DFT results

orthorhombic BeZnGe2N4 (space group Aem2, No. 39) by LAK (remark: doubtful: it includes the strain energy of another functional's geometry) => E_f -0.4 eV per atom
HfMn2Sb2 (space group I4/mmm) by HSE06 hybrid DFT => electronic DOS in a window of about ±0.2 eV centered on the Fermi energy 0.447 states/eV per atom, DOS spin polarization near EF -15.15 %, max. atomic spin moment ms 4.287 Bohr magnetons
tetragonal Ag12Ga3Sn intermetallic (space group P4/mmm, No. 123) by r²SCAN+D3(BJ) => theoretical band gap Eg 0.0 eV
NaF5 (space group I41/amd), at 10 GPa by evGW0@PBEsol => theoretical band gap Eg 1.8 eV
Ba3Mg2Cu2Bi4 (space group P-3m1), +1% biaxial strain in the (0001) plane by B1WC (remark: doubtful: the run may have ended in a false, metastable or unconverged electronic or spin state) => theoretical min. direct gap 0.253 eV
Rb3SbF6 (space group R3), +1% biaxial strain in the (0001) plane by HSE06 hybrid DFT => theoretical min. direct gap 5.741 eV, strain energy Es 0.540 meV per atom, mean in-plane stress σ∥ (positive = tensile) 0.521 GPa
monoclinic FeCo3Pt4Ni6 intermetallic (space group Pm, No. 6) by r²SCAN+rVV10 => electronic DOS in a window of about ±0.4 eV centered on the Fermi energy 0.929 states/eV per atom, DOS spin polarization near EF -67.15 %, max. atomic spin moment ms 3.191 Bohr magnetons
trigonal SnPt2SSe5 (space group P3m1, No. 156), biaxially strained by +2% in the (0001) plane by TM => electronic DOS in a window of about ±0.2 eV centered on the Fermi energy 0.125 states/eV per atom
trigonal Zr2Sn2S7Se (space group P3m1, No. 156) by rVV10 => electron effective mass 0.57 m_e
trigonal Gd2CN2O2 (space group P-3m1, No. 164) by HSE06 hybrid DFT => theoretical band gap Eg 5.0 eV
Ag3GeTe4 (space group Pmn21) by r2SCAN meta-GGA => mean atomic volume 31 A^3/atom
PbMoO4 (space group I41/a), at 16 GPa by DSH => theoretical band gap Eg 2.8 eV
orthorhombic ordered SnSe0.5Te0.5 (space group Pmn2_1, No. 31) by rev-vdW-DF2 => mean atomic volume 30 A^3/atom
MgZnSiAl2 (space group I4mm), +3% uniaxial strain along [110] by DFT-LDA => theoretical band gap Eg 0.0 eV
Al2Ga2N3As (space group P3m1) by OFR2 => theoretical band gap Eg 0.0 eV
cubic rhodium bismuth selenide RhBiSe (space group P2_13, No. 198), at 6 gigapascals by HSE06 hybrid DFT => unit-cell edge length a 6.198 Å, theoretical density 10.90 g/cm3, average nearest-neighbor distance ⟨dNN⟩ 2.546 Å, shortest Se–X distance (X in the first shell) 2.496 Å, first-shell Se bond distance (max.) 2.698 Å, volume strain εV -4.441 % [lab value: RhBiSe (P213) at ambient pressure: a = 6.283 Å; RhBiSe (pyrite type, P213) at ambient pressure: density = 10.47 g/cm³ (298 K, ordered, X-ray density)]